DFT results

Task: estimate the Boltzmann equation in PET-MAD, on a structure that the potential relaxed and DFT didn't result for CdAlSbSe (R3m) (temperature: 300).
Answer: mean lattice thermal conductivity at 300 K by the Boltzmann equation in a learned potential 7.67 W/(m K), lattice thermal conductivity in its best direction at 300 K by the Boltzmann equation in a learned potential 8.37 W/(m K), lattice thermal conductivity in its worst direction at 300 K by the Boltzmann equation in a learned potential 6.25 W/(m K), ratio of the best direction's lattice thermal conductivity to the worst's at 300 K by the Boltzmann equation in a learned potential 1.34, mean lattice thermal conductivity with one isotope of each element at 300 K by the Boltzmann equation in a learned potential 7.83 W/(m K) and mean width of the phonons, as a share of their frequency, at 300 K by the Boltzmann equation in a learned potential 1.02 %

Q: What does r²SCAN give for the CaCuP₃(012) surface (P2₁2₁2₁)?
A: The surface energy is 0.6 J/m2.

Q: What does AMSET without the carriers' screening of phonons (r2SCAN's bands fitted to HSE06's, with spin-orbit coupling) give for Ag₂CdSnTe₄ (I-4) (temperature: 300, bands: hse06, carriers: holes, doping: 19)?
A: The mobility of holes at 300 K by AMSET is 128 cm²/(V s), the mobility of holes at 300 K by AMSET along the second-best axis is 119 cm²/(V s), the share of polar phonons in the pure crystal's scattering of holes at 300 K is 91 %, the rate at which polar phonons scatter holes in the pure crystal at 300 K is 27.8 per ps, the mobility with 10¹⁹ holes per cm³ at 300 K by AMSET is 81 cm²/(V s) and the conductivity with 10¹⁹ holes per cm³ at 300 K by AMSET is 129 S/cm.

Q: What does HSE06+D3 give for PbSnS2 (Pmc21)?
A: The calculated least direct gap is 1.45 eV, the density is 6.75 g/cm³ and the energy above competing phases is -3 meV/atom.
Measurements on PbSnS2 (teallite, Pnma) find a density of 6.57 g/cm³ (calculated from X-ray cell).

Q: What does r²SCAN give for the InNbS₂(0001) surface (P-6m2)?
A: The surface energy is 0.2 J/m2.

Q: What does r²SCAN give for Lu2ScAlO6 (P21/c)?
A: The formation energy is -3.7 eV/atom.

Task: estimate the r²SCAN result for Ag₂AuGe₂Si₃P₆ (Cm).
Answer: bulk modulus 85 GPa

Task: estimate the r²SCAN result for CdIn₂SnP₄ (I-4).
Answer: magnetic moment 0.0 μB/atom

Task: estimate the r²SCAN result for MgHf2N3 (Immm).
Answer: contrast of the reflectance between polarisations at 633 nm 81 points, mean ε2 of the transitions between bands from 800 to 2500 nm 0.5, mean absorption of a small sphere in water from 700 to 1350 nm 20.4 μm² per μm³ and mean absorption of a small sphere in water from 400 to 700 nm 21.3 μm² per μm³

Task: estimate the r²SCAN result for the NbMo₆N₄(010) surface (C2/m).
Answer: work function 3.6 eV

Task: estimate the HSE06+D3 result for SnS (Ama2).
Answer: volume 23 Å³/atom
In experiments on SnS (Pnma), the volume is 24.19 Å³/atom (diffraction).

Q: What does Meep, on r2SCAN+U with the gap of HSE06 give for TiGeVO6 (P-421m)?
A: The wire-grid extinction ratio at 193 nm is 38.6 dB and the wire-grid transmittance at 193 nm is 28 %.

Q: What does r²SCAN give for the (40-3) surface of Pt2Ga2O7 (C2/m)?
A: The surface energy is 1.1 J/m2.

Task: estimate the rev-vdW-DF2 result for Cs2Au3 (Immm).
Answer: magnetic moment 0.0 μB/atom

Q: What does r²SCAN give for Sc3TeS (P21/m)?
A: The formation energy is -1.3 eV/atom.

Task: estimate the r2SCAN+DMFT at 600 K result for AgNi₂PdO₄ (C2/m) (double counting: following, bands: r2scan, kelvin: 600).
Answer: resistivity's change with a tenth of the assumed scattering rate 29 % and paramagnet's electronic thermal conductivity at 600 K by DMFT 10.8 W/(m K)

Q: What does r2SCAN+U give for Ca₅Zn₄V₆O₂₄ (I4₁22)?
A: The shear modulus is 49 GPa and the Young's modulus is 128 GPa.

Q: What does perturbation theory (r2SCAN) give for BeCdGe2P4 (I-4)?
A: The electronic permittivity, as AMSET was given it is 10.4.

Q: What does r²SCAN give for cubic SnP?
A: The volume is 21 Å³/atom.

Q: What does r2SCAN with the coupling to phonons give for Ti3Ru3AsP2 (P-6)?
A: The Sommerfeld coefficient γ in r2SCAN, with any correction for spin-orbit coupling is 31.19 mJ/(mol K²).

Task: estimate the HSE result for GaGeCN (P3m1).
Answer: formation energy -0.1 eV/atom

Q: What does r²SCAN give for Ti₅Sn₃ (P6₃/mcm)?
A: The magnetic moment is 0.0 μB/atom.

Q: What does r2SCAN+rVV10 give for BeSnN₂ (I-42d) (temperature: 300)?
A: The lattice thermal conductivity in its best direction at 300 K by the Boltzmann equation in r2SCAN is 29.03 W/(m K), the mean lattice thermal conductivity with one isotope of each element at 300 K by the Boltzmann equation in r2SCAN is 31.37 W/(m K), the share of the heat-carrying phonons' scattering that is by four-phonon collisions at 300 K by the Boltzmann equation in r2SCAN is 1.7 %, the free path beyond which half of the heat is carried at 300 K by the Boltzmann equation in r2SCAN is 131.9 nm, the lattice thermal conductivity along a at 300 K by the Boltzmann equation in r2SCAN is 29.03 W/(m K) and the lattice thermal conductivity along b at 300 K by the Boltzmann equation in r2SCAN is 29.03 W/(m K).

Task: estimate the r²SCAN result for ScAlCTe (P4₁).
Answer: magnetic moment 0.0 μB/atom

Q: What does r²SCAN give for ReNiB (Pnma)?
A: The bulk modulus is 343 GPa.

Q: What does r2SCAN+rVV10 give for ordered InAs₀.₂₅P₀.₇₅ (I-42m) (temperature: 300)?
A: The lattice thermal conductivity along c at 300 K by the Boltzmann equation in r2SCAN is 39.28 W/(m K).

Q: What does Boltzmann equation in PET-OMat, on a structure that the potential relaxed and DFT didn't give for Gd2Ge2O7 (Fd-3m) (temperature: 300)?
A: The mean width of the phonons, as a share of their frequency, at 300 K by the Boltzmann equation in a learned potential is 2.83 %, the share of the lattice thermal conductivity that is tunnelling between modes at 300 K by the Boltzmann equation in a learned potential is 14.96 %, the share of the heat-carrying phonons' scattering that is by four-phonon collisions at 300 K by the Boltzmann equation in a learned potential is 11.9 % and the free path beyond which half of the heat is carried at 300 K by the Boltzmann equation in a learned potential is 27.3 nm.

Task: estimate the r²SCAN result for ordered ZnZr₀.₉₃₇₅Ti₀.₀₆₂₅N₂ (P1).
Answer: density 5.68 g/cm³, energy above competing phases 60 meV/atom and cohesive energy 5.23 eV/atom

Q: What does r²SCAN give for the ScTaB₄(110) surface (Pbam)?
A: The surface energy is 2.7 J/m2.

Task: estimate the r2SCAN+rVV10 result for AgNbSe₃ (Pnma).
Answer: bulk modulus 22 GPa

Task: estimate the r²SCAN result for ZnSiN₂ (I-42d) (temperature: 300).
Answer: lattice thermal conductivity in its best direction at 300 K by the Boltzmann equation in r2SCAN 57.77 W/(m K), mean lattice thermal conductivity with one isotope of each element at 300 K by the Boltzmann equation in r2SCAN 56.50 W/(m K), share of the heat-carrying phonons' scattering that is by four-phonon collisions at 300 K by the Boltzmann equation in r2SCAN 3.9 %, free path beyond which half of the heat is carried at 300 K by the Boltzmann equation in r2SCAN 631.7 nm, lattice thermal conductivity along a at 300 K by the Boltzmann equation in r2SCAN 52.08 W/(m K) and lattice thermal conductivity along b at 300 K by the Boltzmann equation in r2SCAN 52.08 W/(m K)

Task: estimate the Boltzmann equation in the hybrid HSE06, with Ga's mass set to 100 result for ZnGaON (R3m) (temperature: 300, grain: 20, mass of: Ga, mass: 100.0).
Answer: share of the lattice thermal conductivity that is tunnelling between modes at 300 K by the Boltzmann equation in HSE06, with one element's mass changed 0.35 %, share of the heat-carrying phonons' scattering that is by four-phonon collisions at 300 K by the Boltzmann equation in HSE06, with one element's mass changed 5.4 %, free path beyond which half of the heat is carried at 300 K by the Boltzmann equation in HSE06, with one element's mass changed 203.1 nm, lattice thermal conductivity along a at 300 K by the Boltzmann equation in HSE06, with one element's mass changed 64.35 W/(m K), lattice thermal conductivity along b at 300 K by the Boltzmann equation in HSE06, with one element's mass changed 64.35 W/(m K) and lattice thermal conductivity along c at 300 K by the Boltzmann equation in HSE06, with one element's mass changed 60.19 W/(m K)